First-principles data

Calculations on MnPtPdNi [Pmmm] with GGA-PBE yield an average volume per atom of 13.9 Å³ per atom.
Calculations on ordered InSe$_{0.75}$S$_{0.25}$ [No. 160] (biaxial ε$_{∥}$ = -2.4%, (0001) plane) with r2SCAN+D3(BJ) yield a directionally averaged hole effective mass (harmonic mean) of 0.257 m₀.
With GGA-PBE, we obtain for Ge3Si7 [Cm] (+2.4% uniaxial strain along [100], other dimensions held) a directionally averaged hole effective mass (harmonic mean) of 0.169 m₀, a strain energy of 6.115 meV/atom and a uniaxial stress (tension positive) of 3.772 GPa.
Calculations on wurtzite GaAs [P63mc] (-2.25% uniaxial strain along [11-20]) with GW (G0W0 from PBE) yield a computed smallest direct gap of 1.342 eV. As measured, unstrained GaAs (zincblende, F-43m) has a band gap of 1.42 eV (297 K, earlier measurement quoted from literature).
Calculations on In2GaP3 [Cm] with GW (G0W0 from PBEsol) yield a computed energy gap of 1.49 eV.
With AM05, we obtain for ordered Sn$_{0.25}$Ge$_{0.25}$Si$_{0.5}$O$_{2}$ [No. 44] (+1.5% strain applied along the [010] axis) a CBM effective mass of 0.30 m₀.
With GGA-PBEsol, we obtain for ordered Sn$_{0.5}$GeSi$_{1.5}$N$_{4}$ [No. 12] a directionally averaged hole effective mass (harmonic mean) of 0.647 m₀, an arithmetic mean of the Voigt and Reuss shear moduli of 187.1 GPa and a Hill-averaged Young's modulus of 451.0 GPa.
With PET-OMat-S (machine-learned potential), we obtain for Ce2Cl3Br3 [Pm] (-3.6% uniaxial strain along [010], other dimensions held) a strain energy of 7.013 meV/atom and a uniaxial stress (tension positive) of -2.227 GPa.
With PET-OMat-S+D3(BJ) (machine-learned potential), we obtain for Ga$_{4}$Sb$_{3}$Bi [No. 9] an average volume per atom of 29.6 Å³ per atom.
With AM05, we obtain for In$_{2}$GaBAs$_{4}$ [No. 82] (biaxial ε$_{∥}$ = +1%, (100) plane) a directionally averaged hole effective mass (harmonic mean) of 0.083 m₀.
With GGA-PBEsol, we obtain for NaLaTi$_{2}$O$_{6}$ [No. 121] (biaxial ε$_{∥}$ = -2.4%, (001) plane) an out-of-plane strain ε$_{⊥}$ for the (001) orientation of 1.811 %.
With r²SCAN, we obtain for gaspéite (NiCO$_{3}$) (remark: doubtful) a directionally averaged hole effective mass (harmonic mean) of 3.473 m₀.
Calculations on face-centered cubic Co with GGA-PBE yield a bulk elastic modulus of 211 GPa. Experimentally, it has a bulk modulus of 182 GPa (300 K).
With r2SCAN+D3(BJ), we obtain for a free-standing 2D crystal of NdLaTe$_{6}$ (remark: doubtful) an E$_{vac}$ − E$_{F}$ of 5.09 eV.
Calculations on PtP2 [C2/c] with SevenNet-l3i5 (machine-learned potential) yield an average volume per atom of 17.5 Å³ per atom. Experiment gives PtP2 (Pa-3) a volume of 15.40 Å³/atom (diffraction).
With GGA-PBEsol, we obtain for Ga3P2Sb [I-4m2] (-4.5% biaxial strain in the (110) plane) a strain energy of 37.36 meV/atom and a direction-averaged in-plane stress σ$_{ip}$ (positive for tension) of -6.125 GPa.
With PBE+D3(BJ), we obtain for Ga2S2Te [I4/mmm] a softest optical mode frequency at q = 0 (negative if unstable) of 74.47 cm^-1.
With MACE-MPA-0 (machine-learned potential), we obtain for LiCrNbO$_{4}$ [No. 74] (remark: doubtful: it relaxed to a cell whose proportions differ from the given one's by over 8%; without LO-TO splitting) a highest Γ-point phonon frequency of 545 cm^-1.
With PET-OMat-S (machine-learned potential), we obtain for Li$_{2}$VSbO$_{6}$ [No. 83] an elastic tensor component C$_{44}$ of 76.58 GPa.
Calculations on HfO$_{2}$ [No. 141] with GGA-PBE (remark: doubtful: it includes the strain energy of another functional's geometry) yield a heat of formation of -3.24 eV/atom. When HfO2 (phase not stated) is measured, the formation enthalpy is -1146 kJ/mol.
With PET-OMat-S (machine-learned potential), we obtain for RuCu$_{2}$Al [No. 166] an elastic tensor component C$_{44}$ of 32.91 GPa.
With revPBE, we obtain for CrTaC$_{2}$ [No. 123] an average volume per atom of 10.5 Å³ per atom.
Calculations on TiSi$_{4}$C$_{5}$ [No. 44] with r²SCAN yield an average volume per atom of 10.9 Å³ per atom.
With GGA-PBEsol, we obtain for ordered Pb$_{2}$Hf$_{0.5}$Zr$_{0.5}$SnO$_{6}$ [No. 38] a computed smallest direct gap of 2.422 eV.